[r2SCAN] SrNb3O6 in R3m (remark: doubtful: it includes the strain energy of another functional's geometry): formation energy = -2.41 eV per atom
[MACE-MPA-0 (machine-learned potential)] Al2SiO5 in C2/c: formation energy = -3.00 eV per atom; vs experiment: Al2SiO5 (phase not stated): formation enthalpy = -3.358 eV/atom (298 K)
[PBE] wurtzite InAs in P63mc: volume = 29.6 Å³ per atom; vs experiment: InAs (F-43m): volume = 27.79 Å³/atom (diffraction)
[PBEsol] WMoN2 in P-6m2, under biaxial strain of +2.4% in the (0001) plane, other dimensions fixed: mean distance to the nearest neighbour = 2.185 Å, shortest distance from N to its first shell of neighbours = 2.175 Å, longest distance from N to its first shell of neighbours = 2.218 Å
[PBE+U] Eu4OCl6 in P63mc: lattice constant a = 9.556 Å, lattice constant c = 7.262 Å; vs experiment: a = 9.441 Å (X-ray diffraction)
[LDA] Pb2Sn2TeSSe2 in P4/mmm, +1.5% biaxial strain in the (100) plane: energy relative to the unstrained cell = 3.929 meV/atom, mean in-plane stress, positive in tension = 1.482 GPa
[PET-OMat-S (machine-learned potential)] Ga5AlP6 in Pm, +3% biaxial strain in the (001) plane, other dimensions held: energy relative to the unstrained cell = 21.08 meV/atom, mean in-plane stress, positive in tension = 5.034 GPa
[LDA] SnSi3C4 in P-43m, uniaxial [111] strain of +0.8%: lattice constant a = 4.501 Å, density = 4.573 g/cm³, mean distance to the nearest neighbour = 1.927 Å, shortest distance from Sn to its first shell of neighbours = 2.091 Å, longest distance from Sn to its first shell of neighbours = 2.097 Å, mean transverse strain = -0.106 %
[PBE+D3(BJ)] YOI in P4/nmm: formation energy = -2.96 eV per atom
[PET-OMat-S+D3(BJ) (machine-learned potential)] In3GaSe3S in P3m1, (0001)-plane biaxial strain: -4.5% (remark: without LO-TO splitting): highest zone-center phonon = 302 cm⁻¹
[PET-OMat-S (machine-learned potential)] ZrNb2TaSi8 in C222: formation energy = -0.52 eV per atom
[rev-vdW-DF2] Mg2PBr in P-6m2: volume = 27.9 Å³ per atom
[MACE-MPA-0 (machine-learned potential)] SiSSe in I212121: formation energy = -0.52 eV per atom
[vdW-DF-cx] InGaZnO4 in R3m, under biaxial strain of +2.4% in the (0001) plane, other dimensions fixed: theoretical smallest direct gap = 1.026 eV; vs experiment: unstrained InGaZnO4 (R-3m): band gap = 3.5 eV (single crystal)
[PBE] roquesite (CuInS2), (001)-plane biaxial strain: -2%: strain normal to the (001) plane = 2.561 %
[PBE+D3] CaGa4O7 in C2/c, (001)-plane biaxial strain: +1% (remark: doubtful): hole mass (harmonic mean over directions) = 1.739 m_e
[PBE] Ge3Si3N8 in Pm, uniaxial [100] strain of +1%: lattice constant a = 7.951 Å, lattice constant b = 3.014 Å, lattice constant c = 7.896 Å, density = 4.208 g/cm³, mean distance to the nearest neighbour = 1.782 Å, shortest distance from Si to its first shell of neighbours = 1.742 Å
[r2SCAN+D3(BJ)-ATM] GaSe, free-standing 2D crystal, -3% in-plane uniaxial strain perpendicular to the shortest lattice vector (remark: without LO-TO splitting): highest zone-center phonon = 315 cm⁻¹
[CHGNet 0.3.0 (machine-learned potential)] Ga2AlN3 in Immm, uniaxial [001] strain of +0.5%: energy relative to the unstrained cell = 0.108 meV/atom, uniaxial stress, positive in tension = 0.783 GPa
[PBEsol] sphalerite (ZnS), uniaxial [111] strain of +1%: energy relative to the unstrained cell = 0.634 meV/atom, uniaxial stress, positive in tension = 1.213 GPa
[LDA] Pd2Ga in P-62m (remark: without LO-TO splitting): highest zone-center phonon = 241 cm⁻¹
[LDA] LiCaAlF6 in P-31c, (0001)-plane biaxial strain: -0.75% (remark: doubtful): hole mass (harmonic mean over directions) = 7.569 m_e
[LDA] MgCu6O7 in C2/m: theoretical band gap = 0.00 eV
[PBE] Sr2NbSnO6 in C2/m: volume = 14.2 Å³ per atom